When LaRu₃Pb₂ (P6/mmm, hexagonal) is calculated with PET-OMat-S (machine-learned potential), the G_VRH is 48.29 GPa, the Hill-averaged Young's modulus is 127.7 GPa, the elastic stiffness coefficient c11 is 160.4 GPa, the elastic stiffness coefficient c12 is 88.90 GPa, the elastic stiffness coefficient c13 is 89.92 GPa and the elastic stiffness coefficient c33 is 239.8 GPa.
We ran TPSS on CuPt-type PtAg and found that its formation energy per atom is -0.06 eV per atom.
When B2 NiGa is calculated with r2SCAN, the calculated band gap E_g is 0.00 eV.
We ran GW (G₀W₀@PBE) on K₂TaNbO₆ (Fm3̄m, cubic) and found that its calculated minimum direct energy gap is 2.637 eV.
When antimony trisulfide (C2/m, monoclinic) is calculated with PBE+D3(BJ), the min. Sb–1NN distance is 2.487 Å and the longest Sb–neighbour distance in the first coordination sphere is 2.847 Å.
We ran PW91 on ScInN₂ (P3m1, trigonal) (remark: doubtful) and found that its reciprocal of the direction-averaged inverse hole effective mass is 0.559 m_e.
We ran GW (G₀W₀@PBE) on tin dioxide (Fd3̄m, cubic) (on the lattice of TiO2) and found that its calculated band gap E_g is 6.24 eV. As measured, unstrained SnO2 (P42/mnm) has a band gap of 3.47 eV (298 K).
When Ba2Sc2MnO6 (I4/mmm) is calculated with PBE (remark: doubtful), the density of states within about 0.4 eV of the Fermi energy is 0.209 states/eV per atom and the spin polarisation of the electronic states near the Fermi level is -45.08 %.
When W₂SSeTe₂ (P3m1, trigonal) is calculated with r²SCAN+D3(BJ) (remark: doubtful), the electron effective mass is 0.57 m_e.
We ran HSE03 on WMoS₄ (C2/m, monoclinic) (at 3 GPa) and found that its calculated band gap E_g is 0.98 eV. As measured, WMoS4 (alloy, P63/mmc) at ambient pressure has a band gap of 1.4 eV (photoluminescence at ambient conditions).
We ran PBE on EuSrO₂ (P2/m, monoclinic) and found that its total magnetic moment per atom is 1.75 μ_B/atom.
When PbGeSiN₄ (Pm, monoclinic) is calculated with PBEsol, the electron effective mass is 0.21 m_e.
We ran Stillinger-Weber (force field) on Cd₄TeS₃ (P4̄3m, cubic) (+2.4% uniaxial strain along [111], other dimensions held) and found that its strain energy is 5.057 meV/atom and its uniaxial stress (+ tensile, − compressive) is 2.474 GPa.
When TaMo2N3 (P-3m1) (+1.5% biaxial strain in the (10-10) plane) is calculated with PBEsol, the volume is 10.2 Å³/atom.
When InSc₂AlN₄ (P2/m, monoclinic) is calculated with PBEsol, the volume is 11.0 Å³/atom.
When MnFe₂ (P3̄m1, trigonal) (-2% biaxial strain in the (0001) plane) is calculated with PBEsol, the volume is 10.4 Å³/atom.
When Li2NiIn (F-43m) is calculated with PBEsol, the elastic stiffness coefficient c44 is 49.13 GPa, the ν_VRH is 0.301, the longitudinal wave velocity of the polycrystalline aggregate is 4.369 km s⁻¹, the speed of sound (shear waves, polycrystal) is 2.332 km s⁻¹ and the elastic-constant Debye temperature T_D is 319.2 K.
When chalcopyrite cadmium silicon arsenide is calculated with AM05, the calculated minimum direct energy gap is 0.624 eV. As measured, CdSiAs2 (I-42d) has a band gap of 1.55 eV (chalcopyrite, at Γ).
We ran PBE on Nb3WO8 (P2/m) (-3% uniaxial strain along [010], other dimensions held) and found that its density of states within about 0.4 eV of the Fermi energy is 0.416 states/eV per atom and its uniaxial stress (+ tensile, − compressive) is -12.26 GPa.
We ran HSE06 on MgH₄O₂Cl₂ (C2/m, monoclinic) (+2.25% shear strain between [001] and [010]) and found that its calculated minimum direct energy gap is 6.907 eV.
When sodium hydrogen selenate (P2₁/c, monoclinic) is calculated with PBE0@PBE, the calculated minimum direct energy gap is 6.598 eV.
When hunchunite (Au₂Pb) (+3.6% biaxial strain in the (110) plane, other dimensions held) is calculated with SevenNet-0 (machine-learned potential), the lowest zone-centre optic mode frequency (negative when imaginary) is 16.17 cm^-1.
When Eu₃AlP₃ (Cmce, orthorhombic) is calculated with PBE+U, the total magnetic moment per atom is 3.00 μ_B/atom.
We ran r2SCAN on TiSn₃S₄Te₄ (C2/m, monoclinic) (+5.4% shear strain between [100] and [010]) and found that its calculated band gap E_g is 0.00 eV.